Calculated properties

Within PBE+U, monoclinic SrLuFe4O7 [Cc] is found to have a largest local spin magnetic moment μ_spin of 4.170 Bohr magnetons.

A two-dimensional (2D) nanosheet of indium monotelluride was studied in HSE06@PBE, where its calculated smallest direct gap equals 2.339 eV.

orthorhombic barium hydride [Pnma] was studied in DFT-PBEsol, where its average volume per atom equals 17.5 Å3/atom. Experiment gives it a volume of 18.54 Å³/atom (diffraction).

MnPtGe [P42/mmc] was studied in MACE-MPA-0 (machine-learned potential), where its bulk modulus K equals 121 GPa.

Within PW91, tetragonal calcium metaniobate [P4_2/mnm] (-1.2% isotropic strain within the (001) plane) is found to have a calculated bandgap of 1.98 eV.

Within DFT-PBEsol, Cd2STe [P3m1] (+3% biaxial strain in the (0001) plane) is found to have an E(ε) − E(0) of 11.92 meV/atom and a mean biaxial stress (tension positive) of 2.227 GPa.

Within DFT-PBEsol, cubic perovskite barium ruthenate [Pm-3m] is found to have an E_form of -1.85 eV/atom.

Within DFT-PBEsol, orthorhombic SrY2CoO5 [Immm] (-1.2% isotropic strain within the (001) plane) is found to have a calculated bandgap of 0.00 eV.

Within SevenNet-0+D3(BJ) (machine-learned potential), tetragonal HfZr3O8 [I-42m] (under uniaxial strain of +1% in the [001] direction) is found to have an average volume per atom of 11.5 Å3/atom.

cubic NaW2O4 [Fd-3m] was studied in WC (remark: doubtful: the cells may be in different spin or electronic states, so their differences needn't come from the stated change), where its density of states N(E) averaged over approximately EF ± 0.4 eV equals 0.680 states/eV per atom.

monoclinic Nb4As3P [C2] (-0.8% isotropic strain within the (010) plane) was studied in PET-MAD-S 1.6+D3(BJ) (machine-learned potential), where its average volume per atom equals 16.7 Å3/atom.

Within SevenNet-l3i5+D3(BJ) (machine-learned potential), cubic YPdSb [F-43m] (at the lattice parameters of YNiSb) is found to have a G_VRH of 43.68 GPa, a polycrystalline Young's modulus (Hill) of 118.1 GPa, an elastic constant C11 of 200.9 GPa, an elastic constant C12 of 99.45 GPa, an elastic constant C44 of 39.53 GPa and a Hill-averaged Poisson ratio of 0.352.

Within DFT-PBE, HfCrN [Cmmm] is found to have an E_form of -0.81 eV/atom.

galena (lead(II) sulfide) (under uniaxial strain of -1.2% in the [001] direction) was studied in DFT-r2SCAN, where its average volume per atom equals 26.2 Å3/atom. As measured, unstrained PbS (Fm-3m) has a volume of 25.86 Å³/atom (120 K, diffraction).

Within LAK, monoclinic MoSSe [Cm] (-3.6% biaxial strain parallel to (100), zero out-of-plane strain) is found to have a calculated smallest direct gap of 1.170 eV.

GeSn3S5Se3 [Pm] (+0.8% biaxial strain in the (001) plane) was studied in DFT-r2SCAN, where its calculated smallest direct gap equals 0.852 eV.

OsGe [P213] was studied in DFT-r2SCAN, where its average volume per atom equals 14.7 Å3/atom.

orthorhombic Sn2PbSi [Pmm2] was studied in DFT (LDA) (remark: doubtful), where its density of states N(E) averaged over approximately EF ± 0.2 eV equals 0.054 states/eV per atom.

tetragonal Hf2Pd [I4/mmm] was studied in DFT-PBEsol, where its average volume per atom equals 18.7 Å3/atom. In experiments on Hf2Pd (I4/mmm), the volume is 19.48 Å³/atom (diffraction).

orthorhombic BaCaTi2O6 [Pmm2] (under uniaxial strain of +3% in the [010] direction) was studied in MACE-MPA-0 (machine-learned potential), where its average volume per atom equals 12.9 Å3/atom.

Within GFN1-xTB (tight binding), cubic Zr2CuSe4 [Fd-3m] (+0.5% isotropic strain within the (110) plane) is found to have an average volume per atom of 23.4 Å3/atom.

Ni3Pb2S2 [R-3m] (+1% biaxial strain in the (0001) plane) was studied in DFT-r2SCAN, where its average volume per atom equals 18.0 Å3/atom. Experiment gives unstrained Ni3Pb2S2 (R-3m) a volume of 17.51 Å³/atom (diffraction).

orthorhombic Cd2SbTaAs4 [Pmm2] was studied in DFT-r2SCAN (remark: without LO-TO splitting), where its highest-frequency Γ mode without LO–TO splitting equals 271 1/cm.

InGaO3 [R32] was studied in r²SCAN+SOC, where its average volume per atom equals 11.2 Å3/atom. As measured, InGaO3 (P63/mmc) has a volume of 11.42 Å³/atom (diffraction).

Within DFT (LDA), rhombohedral ZrMoMn2Ru4 [R-3m] (+1.5% biaxial strain parallel to (0001), zero out-of-plane strain) is found to have a calculated bandgap of 0.00 eV.

Within DFT-PBEsol, β-molybdenum disilicide [P6_222] is found to have an elastic constant C44 of 149.4 GPa.

Within DFT-r2SCAN, Cu2ZnSnS4 [I-4] (+3% biaxial strain in the (001) plane) is found to have an E(ε) − E(0) of 8.714 meV/atom and a mean biaxial stress (tension positive) of 2.355 GPa.

Within DFT-r2SCAN, YGa2N3 [P-3m1] is found to have a G_VRH of 85.47 GPa, a polycrystalline Young's modulus (Hill) of 224.4 GPa, an elastic constant C11 of 358.3 GPa, an elastic constant C12 of 141.6 GPa and an elastic constant C13 of 93.86 GPa.

Within SCAN, LiCl [P63mc] (-0.8% biaxial strain in the (0001) plane) is found to have an E(ε) − E(0) of 0.390 meV/atom and a mean biaxial stress (tension positive) of -0.347 GPa.

L11 NiCu (at a pressure of 3 GPa) was studied in DFT-PBEsol, where its Fermi velocity averaged over the Fermi surface equals 3.559 10⁵ m/s and its largest local spin magnetic moment μ_spin equals 0.089 Bohr magnetons.

hexagonal caesium selenide [P6_3/mmc] (at a pressure of 2 GPa) was studied in HSE06@PBE, where its calculated smallest direct gap equals 3.137 eV.

Within DFT-PBEsol, monoclinic SnGeSiSe6 [P2] is found to have a directionally averaged hole effective mass (harmonic mean) of 0.250 m_e.